Calculated properties

crystal & symmetry & system & functional & remark & result & expt. \\
\hline
hexagonal WMoS2Se2 & P-6m2 & - & LDA (VWN) & - & hole mass (harmonic mean over directions) 0.758 m_e & - \\
cubic Ag2O & Pn-3m & - & r2SCAN meta-GGA & doubtful: the gap is so narrow that the bands may be inverted & hole mass (harmonic mean over directions) 0.530 m_e & - \\
monoclinic Cs2LiGaH4F2 & C2/m & uniaxial strain ε = +1% along [001] & DFT-LDA & doubtful & hole mass (harmonic mean over directions) 0.746 m_e & - \\
orthorhombic SnGeO4 & Pnc2 & +1.5% isotropic strain within the (001) plane & DFT (PBEsol) & - & hole mass (harmonic mean over directions) 1.892 m_e; energy relative to the unstrained cell 5.005 meV/atom; mean in-plane stress, positive in tension 5.331 GPa & - \\
BaCdF4 & R-3m & - & GLLB-SC & doubtful & hole mass (harmonic mean over directions) 2.937 m_e & - \\
BaPbSn2O6 & P4/mmm & -0.5% uniaxial strain along [001] & r2SCAN meta-GGA & doubtful & hole mass (harmonic mean over directions) 1.536 m_e & - \\
hexagonal YScO3 (yttrium orthoscandate) & P6_3/mmc & - & DFT (PBEsol) & doubtful & hole mass (harmonic mean over directions) 1.362 m_e & - \\
triclinic CuMnO2 & P-1 & external pressure of 4.5 GPa & r2SCAN+rVV10 & - & hole mass (harmonic mean over directions) 2.062 m_e; largest spin moment on one atom 3.685 μB & CuMnO2 (triclinic low-temperature crednerite (C-1 setting), P-1) at ambient pressure: ordered moment = 3.03 μB (for Mn, 4 K, neutron powder diffraction) \\
monoclinic Al2S3 (aluminium sulphide) & Cc & - & DFT (PBEsol) & - & hole mass (harmonic mean over directions) 1.397 m_e & - \\
SiGe & Cm & +3% shear strain between [010] and [001] & optB88-vdW & - & hole mass (harmonic mean over directions) 0.127 m_e & - \\
tetragonal Sn2GeSiO8 & I-4 & - & DFT (PBEsol) & doubtful & hole mass (harmonic mean over directions) 9.033 m_e & - \\
tetragonal Ga3Al2N5 & I-4m2 & - & WC & - & hole mass (harmonic mean over directions) 0.518 m_e & - \\
demicheleite-(Cl) (bismuth thiochloride) & Pnma & uniaxial strain ε = -1.5% along [010] & DFT-LDA & - & hole mass (harmonic mean over directions) 0.537 m_e; energy relative to the unstrained cell 0.917 meV/atom; uniaxial stress, positive in tension -0.819 GPa & - \\
ZrO2 & P42/nmc & at 7.5 GPa & DFT (PBE) & doubtful & hole mass (harmonic mean over directions) 1.546 m_e & - \\
cubic CsKTe & F-43m & - & DFT (PBEsol) & doubtful & hole mass (harmonic mean over directions) 1.952 m_e & - \\
monoclinic NaMg4LaSb4 & P2/m & constrained to the NaMg4LaBi4 lattice & BLYP+D3 & - & hole mass (harmonic mean over directions) 0.251 m_e & - \\
trigonal Zn4S2SeTe & P3m1 & uniaxial strain ε = +1.5% along [0001] & DFT (PBEsol) & doubtful: the gap is so narrow that the bands may be inverted & hole mass (harmonic mean over directions) 0.230 m_e & - \\
GeSi2O6 & C2 & -2% uniaxial strain along [100] & DFT (PBEsol) & doubtful & hole mass (harmonic mean over directions) 3.617 m_e & - \\
rhombohedral PbCdSe2 & R3m & - & GLLB-SC & - & hole mass (harmonic mean over directions) 0.869 m_e & - \\
sphalerite (zinc(II) sulfide) & - & - & DFT-LDA & - & hole mass (harmonic mean over directions) 0.360 m_e; highest zone-centre vibration of the computed cell 337.3 cm⁻¹ & hole mass = 0.59 m_e (zincblende, 300 K) \\
tetragonal WMoO6 & P4mm & - & DFT (PBE) & doubtful: the gap is so narrow that the bands may be inverted & hole mass (harmonic mean over directions) 1.687 m_e & - \\
GeSiC2 & P-4m2 & -2.25% biaxial strain in the (001) plane, other dimensions held & GFN1-xTB (tight binding) & - & hole mass (harmonic mean over directions) 0.679 m_e; energy relative to the unstrained cell 16.80 meV/atom; mean in-plane stress, positive in tension -10.62 GPa & - \\
tetragonal PbZnO2 & P4/nmm & +3% isotropic strain within the (001) plane & PBE+D3(BJ) & doubtful & hole mass (harmonic mean over directions) 0.752 m_e & - \\
InI & Cmcm & -1.6% uniaxial strain along [010] & rev-vdW-DF2 & doubtful & hole mass (harmonic mean over directions) 0.265 m_e & - \\